Simulation summary

Compound, Space group, Theory, Result, expt.
cubic Sr2NiWO6, -, r²SCAN+U, V/N 12.3 Å^3/atom, Sr2NiWO6 (I4/m): volume = 12.22 Å³/atom (diffraction)
CaRh2O6, P-31m, r²SCAN shifted to the HSE06 gap, long-wavelength limit of the optical refractive index n∞ 3.59; electronic dielectric constant 12.9; real refractive index (589 nm) 2.24; Δn (long-wavelength limit) 1.814; birefringence (λ = 589 nm) 1.607; direct absorption edge (α = 1 μm⁻¹) 1.15 eV, -
Y6RhSe3S2, C2/m, r2SCAN, reflectance at 450 nm 26 %; reflectance at 550 nm 28 %; reflectance at 633 nm 38 %; reflectance at 650 nm 39 %, -
MnIn2Se3S, P1, r²SCAN+rVV10, abs(CQ) for S 15.1 MHz; highest ν_NQR(S) 8.01 MHz, -
Y4Ga2S, C2/m, r2SCAN, maximum ρλ over the transport axes 91.6 ×10⁻¹⁶ Ω m², -
AgSn2Se4, Fd-3m, HSE06, theoretical electronic band gap 0.00 eV, -
Ti4Mn3Ga, Pmmm, r2SCAN, "plasma energy 3.75 eV; vF,rms 3.18 ×10⁵ m/s; ρ0 × λ 12.1 ×10⁻¹⁶ Ω m²; smallest intraband plasma frequency 3.00 eV; plasma frequency along the direction where it is highest 4.53 eV; ρλ product along the best axis 8.23 ×10⁻¹⁶ Ω m²", -
RaMn2As2, I4/mmm, r²SCAN+rVV10 shifted to the HSE06 gap, "theoretical offset of the absorption onset above the band gap 0.27 eV; direct absorption edge (α = 10 μm⁻¹) 2.02 eV; linear absorption coefficient (direct transitions, 589 nm) 16 per μm; η_max of an ideal 0.5 μm thick solar cell (direct transitions only) 24.9 %", -